LDA predicts that germanium tetraiodide (P-43m) has a volume of 40 Å³ per atom. When GeI4 (Pa-3) is measured, the volume is 42.02 Å³/atom (diffraction). PBE predicts that HfPbO4 (P-4m2) (pressurized to 5 GPa) has a volume of 12 Å³ per atom. MACE-MPA-0+D3(BJ) (machine-learned potential) predicts that InGa3Se2S2 (P3m1) (-0.75% biaxial strain in the (0001) plane) has a volume of 24 Å³ per atom. WC predicts that eta-Cu2In (P63/mmc) has a volume of 15 Å³ per atom. PBEsol predicts that ScBN2 (R-3m) has a volume of 8 Å³ per atom. PBE predicts that Zn4AlVO8 (P2/m) (+2.4% uniaxial strain along [001]) has a volume of 11 Å³ per atom. PBEsol predicts that ordered Sr0.5Ca0.5F2 (Imma) has a volume of 15 Å³ per atom. PBE predicts that ordered In0.5Ga0.5N (P-4m2) (+2% [110] uniaxial strain) has a volume of 14 Å³ per atom. vdW-DF-C09 predicts that rhombohedral KNbO3 (R3m) has a volume of 13 Å³ per atom. Measurements on KNbO3 (P4mm) find a volume of 12.98 Å³/atom (diffraction). SevenNet-l3i5 (machine-learned potential) predicts that ordered Sn0.5Ge0.5N (Ima2) ((001)-plane biaxial strain: +0.5%) has a volume of 15 Å³ per atom. PBE gives titanium dioxide (P42/nmc) a volume of 10 Å³ per atom. As measured, TiO2 (P42/mnm) has a volume of 10.41 Å³/atom (diffraction). PET-OMat-S (machine-learned potential) predicts that ordered In0.5Ga0.5As (R-3m) ((0001)-plane biaxial strain: -0.8%) has a volume of 21 Å³ per atom. PBE+D3(BJ) predicts that ordered AgGaSe1.5Te0.5 (P3m1) has a volume of 27 Å³ per atom. PET-OMat-S (machine-learned potential) gives SnSi7 (P-43m) a volume of 22 Å³ per atom. PBEsol predicts that Al5InAs3P3 (P1) (+1.2% [100] uniaxial strain) has a volume of 23 Å³ per atom. rigid-ion Morse (force field) gives Ba2TiSnO6 (P4/mmm) (-1.2% uniaxial strain along [001]) a volume of 13 Å³ per atom.